With DFT-HSE06, we obtain for In$_2$YKI$_5$Cl in P1 a mean atomic volume of 45.7 A^3/atom. With r²SCAN+SOC, we obtain for Hf4ZnC2P in P-6m2 a mean atomic volume of 15.7 A^3/atom. With DFT-PBEsol, we obtain for In$_2$NAs in R3m a mean atomic volume of 21.2 A^3/atom. Calculations on InAuLaCa in F-43m with MACE-MPA-0 (machine-learned potential) yield a mean atomic volume of 27.8 A^3/atom. Calculations on La$_2$YLuPSbBi$_2$ in Pm with r²SCAN+SOC yield a mean atomic volume of 31.0 A^3/atom. With DFT-r2SCAN, we obtain for InAlPAs in P3m1 (at 3 GPa) a mean atomic volume of 23.3 A^3/atom. With DFT-PBEsol, we obtain for CuLa$_2$Ca in P4/mmm a mean atomic volume of 30.9 A^3/atom. With DFT-PBEsol, we obtain for Rh$_3$AsP in I2$_1$2$_1$2$_1$ (+1.6% biaxial strain in the (100) plane) a mean atomic volume of 14.6 A^3/atom. With MACE-MPA-0 (machine-learned potential), we obtain for AgPd$_7$ in Fm-3m a mean atomic volume of 15.8 A^3/atom. With DFT-PBEsol, we obtain for Pb3SnSe4 in P4/mmm a mean atomic volume of 27.9 A^3/atom. Calculations on Mo$_3$Nb$_5$ in Cmmm with DFT-r2SCAN yield a mean atomic volume of 17.0 A^3/atom. With DFT-PBEsol, we obtain for ordered Zn$_{0.4}$Cd$_{0.6}$S$_{0.2}$Se$_{0.8}$ in Imm2 (-0.75% biaxial strain in the (001) plane) a mean atomic volume of 24.9 A^3/atom. Calculations on GaNa$_4$I$_2$Cl$_3$ in Cm with PET-MAD-S 1.6 (machine-learned potential) yield a mean atomic volume of 27.4 A^3/atom. Calculations on TiGeTe$_4$ in P2$_1$2$_1$2 with DFT (LDA) yield a mean atomic volume of 27.2 A^3/atom. Calculations on BaSrAg2P2 in P-3m1 with DFT-PBEsol yield a mean atomic volume of 23.7 A^3/atom. Calculations on Ga$_2$Cu$_2$SO$_3$ in Cm with DFT (LDA) yield a mean atomic volume of 11.7 A^3/atom. Calculations on AlTi$_2$O in P6$_3$/mmc with DFT-r2SCAN yield a mean atomic volume of 12.8 A^3/atom. With PET-MAD-S 1.6 (machine-learned potential), we obtain for GaTi$_3$C in Pm-3m a mean atomic volume of 14.2 A^3/atom. With optPBE-vdW, we obtain for zinc-blende AlP in F-43m (-3% biaxial strain in the (111) plane) a mean atomic volume of 20.0 A^3/atom. Calculations on Al$_4$Zn$_2$PdNiEu$_2$ in Amm2 with DFT-r2SCAN yield a mean atomic volume of 19.0 A^3/atom. Calculations on Ti2V2CN3 in Cmmm with DFT (LDA) yield a mean atomic volume of 8.8 A^3/atom. With PET-OMat-S (machine-learned potential), we obtain for caesium hexafluorotitanate in P-3m1 a mean atomic volume of 19.7 A^3/atom. Experimentally, Cs2TiF6 (P-3m1) has a volume of 18.59 Å³/atom (295 K, diffraction). With PET-OMat-S (machine-learned potential), we obtain for rhombohedral perovskite NiPrO$_3$ a mean atomic volume of 11.5 A^3/atom. As measured, NiPrO3 (Pnma) has a volume of 11.12 Å³/atom (diffraction). Calculations on In$_5$Al$_2$As$_5$Bi$_2$ in R3m with PET-MAD-S 1.6 (machine-learned potential) yield a mean atomic volume of 29.3 A^3/atom.